With PET-OMat-S (machine-learned potential), we obtain for ordered Sc0.5Ga0.5N (Pmmn) a volume of 11 Å³/atom.
In experiments on S (Fddd), the volume is 25.52 Å³/atom (diffraction). With PBE+D3(BJ), we obtain for sulfur (S) (C2) a volume of 24 Å³/atom.
With GGA-PBEsol, we obtain for CsRbPtI6 (F-43m) a volume of 39 Å³/atom.
With SevenNet-0 (machine-learned potential), we obtain for ordered LiTa0.5Nb0.5O3 (R-3) a volume of 11 Å³/atom.
Calculations on ordered YSc1.5In0.5N3 (C2/m) with GGA-PBEsol yield a volume of 12 Å³/atom.
Calculations on TaSiC2 (R3m) with PET-OMat-S (machine-learned potential) yield a volume of 12 Å³/atom.
With PET-OMAD-S (machine-learned potential), we obtain for ordered Ga0.5Al0.5P (P3m1) a volume of 20 Å³/atom.
With PET-OMat-S (machine-learned potential), we obtain for Hf2ZrVTiN5 (Imm2) a volume of 11 Å³/atom.
Calculations on Bi4AsTe4I (C2/m) with SevenNet-0 (machine-learned potential) yield a volume of 36 Å³/atom.
Calculations on NbWMo2S8 (Cm) with PBE+D3(BJ) yield a volume of 17 Å³/atom.
With r²SCAN, we obtain for Si2CSn (Cm) a volume of 17 Å³/atom.
Calculations on ordered ZnS0.5Se0.5 (P-4m2) with GGA-PBEsol yield a volume of 21 Å³/atom.
With PET-MAD-S 1.6 (machine-learned potential), we obtain for PtZnGa8 (C222) a volume of 18 Å³/atom.
With PET-OMat-S (machine-learned potential), we obtain for BaCaMoWO8 (I-4) a volume of 16 Å³/atom.
In the lab, ZnGeP2 (I-42d) shows a volume of 20.05 Å³/atom (diffraction). With PET-OMat-S (machine-learned potential), we obtain for chalcopyrite zinc germanium phosphide (I-42d) a volume of 20 Å³/atom.
Calculations on IrCo2 (Immm) with GGA-PBEsol (remark: doubtful) yield a volume of 11 Å³/atom.
Calculations on Pb3Sn2S2Te3 (C2) with MACE-MPA-0 (machine-learned potential) yield a volume of 31 Å³/atom.
Experimentally, KLi3PbO4 (P-1) has a volume of 12.34 Å³/atom (diffraction). Calculations on KLi3PbO4 (P-1) with r²SCAN yield a volume of 12 Å³/atom.
With SevenNet-l3i5 (machine-learned potential), we obtain for ordered In0.4Ga0.4Al0.2As0.8P0.2 (Cm) a volume of 25 Å³/atom.
Calculations on Ag3LiCd2 (P-3m1) with PET-OMat-S (machine-learned potential) yield a volume of 19 Å³/atom.
Calculations on InSc2GaO6 (R3) with MACE-MPA-0 (machine-learned potential) yield a volume of 12 Å³/atom.
With optB86b-vdW, we obtain for Tl3InS4 (I422) a volume of 26 Å³/atom.
With MACE-MPA-0 (machine-learned potential), we obtain for AgCu3O2 (Cmce) a volume of 15 Å³/atom.
Calculations on TaWO4 (Pmmm) with r²SCAN yield a volume of 11 Å³/atom.
Experimentally, In2O3 (R-3c) has a volume of 12.61 Å³/atom (diffraction). With GGA-PBEsol, we obtain for In2O3 (Pbcn) a volume of 12 Å³/atom.
Calculations on ordered Mg0.25Cd0.75Se0.5Te0.125S0.375 (Cm) with MACE-MPA-0+D3(BJ) (machine-learned potential) yield a volume of 27 Å³/atom.
With PBE+D3(BJ), we obtain for HfTaSe4 (P2/m) a volume of 22 Å³/atom.
Measurements on GeTe (Fm-3m) find a volume of 27.16 Å³/atom (diffraction). Calculations on rhombohedral germanium telluride with MACE-MPA-0 (machine-learned potential) yield a volume of 29 Å³/atom.
Experimentally, CaAg (Cmcm) has a volume of 27.05 Å³/atom (diffraction). With PET-OMat-S (machine-learned potential), we obtain for CaAg (Cmcm) a volume of 27 Å³/atom.
With GGA-PBEsol, we obtain for Mg3ZnSnSiO8 (R3m) a volume of 10 Å³/atom.
Calculations on Hg7SeSTe5 (Cm) with LDA yield a volume of 31 Å³/atom.
When Ge (Fd-3m) is measured, the volume is 22.64 Å³/atom (298 K, diffraction). Calculations on diamond-cubic Ge (Fd-3m) with LDA yield a volume of 22 Å³/atom.